DFT results

According to LDA, NiAs-type CuSn (-0.5% uniaxial strain along [0001]) has a V/N of 18 Å3/atom. When unstrained CuSn (P63/mmc) is measured, the volume is 19.33 Å³/atom (diffraction). At the PET-OMat-S (machine-learned potential) level, CoFe<sub>2</sub>Mn (P2/m) shows a V/N of 11 Å3/atom. At the PET-OMAD-S+D3(BJ) (machine-learned potential) level, SrTiO<sub>3</sub> (strontium titanate) (P4/mbm) (+0.8% biaxial strain in the (110) plane) shows a V/N of 12 Å3/atom. As measured, unstrained SrTiO3 (Pm-3m) has a volume of 11.85 Å³/atom (diffraction). At the MACE-MPA-0 (machine-learned potential) level, Mo<sub>3</sub>N<sub>4</sub>W (P-6m2) (+3% biaxial strain in the (0001) plane) shows a V/N of 10 Å3/atom. At the SevenNet-l3i5+D3(BJ) (machine-learned potential) level, B1 strontium sulfide shows a V/N of 27 Å3/atom. Experiment gives it a volume of 27.26 Å³/atom (diffraction). According to MEAM (force field), Co<sub>2</sub>Fe<sub>2</sub>MnNi<sub>7</sub> (Amm2) (-1.2% biaxial strain in the (001) plane) has a V/N of 11 Å3/atom. According to PET-OMat-S (machine-learned potential), CdO<sub>2</sub>Sn (P4/mmm) has a V/N of 15 Å3/atom. According to PBE, Tb3Fe7C2 (P63/mmc) has a V/N of 13 Å3/atom. According to PBE, AgCdInSb2 (Cmc21) (+2% biaxial strain in the (001) plane) has a V/N of 27 Å3/atom. According to LDA, Cu<sub>4</sub>NbTi (F-43m) (+2% biaxial strain in the (001) plane) has a V/N of 13 Å3/atom. At the MACE-MPA-0 (machine-learned potential) level, N<sub>6</sub>Nb<sub>5</sub>Ta (P3m1) shows a V/N of 13 Å3/atom. At the PBEsol level, Zn2SSe (R3m) (at 3 GPa) shows a V/N of 20 Å3/atom.